## MnFe8Ni3 (Pmmm), at 5 GPa
DFT (r2SCAN) results
average DOS within approximately ±0.4 eV of the Fermi level: 0.639 states/eV per atom
spin polarization near the Fermi level: -54.85 %
maximum local spin moment: 3.459 μ_B

## monoclinic IrSn (#14)
DFT (r2SCAN) results
remark: doubtful: the average over energy may be far from the value at the Fermi level itself, and can even change the other way
average DOS within approximately ±0.4 eV of the Fermi level: 0.207 states/eV per atom

## ZnTe (P63/mmc)
DFT (LDA) results
average DOS within approximately ±0.2 eV of the Fermi level: 0.319 states/eV per atom
Fermi-surface average of vF: 5.194 10⁵ m/s

## orthorhombic RuPd4PtSi3 (#38)
MACE-MPA-0 (machine-learned potential) results
remark: without LO-TO splitting
highest optical phonon frequency at Γ: 370 cm-1

## NaLiCoS2 (Cm)
hybrid DFT (HSE06) results
net spin moment: 0.00 μB per atom

## pyrite-type SnO2 (#205), +2.25% [110]/[001] shear strain
DFT-PBEsol results
remark: doubtful
hole eff. mass (directional harmonic avg.): 2.305 m_0

## hexagonal NpAlGa (#191), (0001) in-plane biaxial strain of +2.4%
DFT-PBEsol results
remark: doubtful
strain energy per atom: 10.87 meV per atom

## orthorhombic Y2Ni3 (#64)
DFT (r2SCAN) results
average DOS within approximately ±0.2 eV of the Fermi level: 0.686 states/eV per atom
shear modulus (VRH average): 26.72 GPa
Young's modulus E in the Hill approximation: 73.95 GPa
Poisson's ratio (Voigt–Reuss–Hill average): 0.384
polycrystalline longitudinal elastic wave velocity vl: 4.568 km s⁻¹
aggregate shear-wave velocity VS: 1.983 km s⁻¹

## hexagonal NaSnBi (#186)
hybrid DFT (HSE06) results
calculated band gap: 0.00 eV

## tetragonal Ti5Fe4Au (#123)
SG4 results
volume: 13.2 Å^3/atom

## cubic NbSb (#198)
DFT (r2SCAN) results
bulk modulus B0: 143 GPa

## rhombohedral Ba4N2HCl (#166)
PET-OMAD-S (machine-learned potential) results
shear modulus (VRH average): 20.34 GPa
Young's modulus E in the Hill approximation: 50.97 GPa
c11: 65.75 GPa
c12: 22.19 GPa
c13: 20.41 GPa
c33: 53.60 GPa

## DyCu2Pb (Fm-3m)
PBEsol+SOC results
average DOS within approximately ±0.2 eV of the Fermi level: 1.821 states/eV per atom
maximum local spin moment: 4.490 μ_B
largest single-atom μ_orb (magnitude): 3.108 μ_B

## monoclinic VPt2S3Se3 (#8)
hybrid DFT (HSE06) results
net spin moment: 0.11 μB per atom

## hexagonal Cd4Pd2GaAl (#187), (0001) in-plane biaxial strain of -1.2%
DFT (r2SCAN) results
remark: doubtful
strain energy per atom: 3.508 meV per atom

## Ti3MoN4 (R-3m)
rSCAN results
remark: doubtful: it includes the strain energy of another functional's geometry
enthalpy of formation: -1.57 eV per atom

## Ca3Ga4Si2 (C2/m)
optB86b-vdW results
average DOS within approximately ±0.2 eV of the Fermi level: 0.295 states/eV per atom

## In5AlP5Sb (Pmm2)
hybrid DFT (HSE06) results
calculated minimum direct band gap: 0.975 eV

## monoclinic C6HBr2N3O6 (#5), under 1.5 GPa pressure
G0W0+BSE results
binding energy of the first direct exciton: 2.826 eV
energy of the first bright exciton: 3.749 eV

## cubic LaO2 (#225)
AM05 results
remark: doubtful: the cell is unstable against strain in DFT
shear modulus (VRH average): 21.36 GPa
Young's modulus E in the Hill approximation: 60.53 GPa
c11: 127.0 GPa
c12: 118.4 GPa
c44: 52.21 GPa
Poisson's ratio (Voigt–Reuss–Hill average): 0.417

## orthorhombic WTiO4 (#52)
DFT-PBEsol results
volume: 9.7 Å^3/atom

## orthorhombic VPd3 (#69)
DFT-PBEsol results
volume: 14.0 Å^3/atom
expt.: VPd3 (I4/mmm): volume = 14.34 Å³/atom (diffraction)

## monoclinic C6H9N3S2 (#4)
HSE06+D3(BJ) results
calculated minimum direct band gap: 2.620 eV
hole eff. mass (directional harmonic avg.): 2.017 m_0

## orthorhombic KNp2Te6 (#71), (001) in-plane biaxial strain of +1%
DFT-PBEsol results
average DOS within approximately ±0.2 eV of the Fermi level: 1.750 states/eV per atom
spin polarization near the Fermi level: 91.27 %
strain energy per atom: 1.622 meV per atom
avg. in-plane stress (+ = tension): 0.866 GPa

## trigonal LaNiO6Br (#149), magnetic ordering: 120° spiral
DFT (r2SCAN) results
net spin moment: 0.00 μB per atom

## hexagonal Mn2Ge (#189)
DFT (r2SCAN) results
average DOS within approximately ±0.2 eV of the Fermi level: 0.397 states/eV per atom
spin polarization near the Fermi level: -44.51 %
maximum local spin moment: 3.234 μ_B

## monoclinic Ni3Ag2In (#5), under 20 GPa pressure
SCAN results
average DOS within approximately ±0.2 eV of the Fermi level: 0.648 states/eV per atom

## SrSbO3 (C2/m)
HSE06+BSE results
median photon energy hν for optical transitions: 5.827 eV

## tetragonal ZnFe2O4 (#141)
MS-B86bl results
remark: doubtful: it includes the strain energy of another functional's geometry
enthalpy of formation: -1.21 eV per atom
expt.: ZnFe2O4 (Fd-3m): formation enthalpy = -1188 kJ/mol (298.15 K, assessed experimental thermochemistry)

## orthorhombic CsInHgSe2 (#67)
hybrid DFT (HSE06) results
remark: doubtful: the gap is so narrow that the bands may be crossed or inverted
calculated minimum direct band gap: 0.136 eV

## Ba2SrCu3As3 (R32), R32 order with 67% unlike pairs
r²SCAN+SOC results
volume: 24.2 Å^3/atom

## orthorhombic Na2SeO4 (#63), +1.5% [010] uniaxial strain
HSE06@PBE results
calculated band gap: 5.47 eV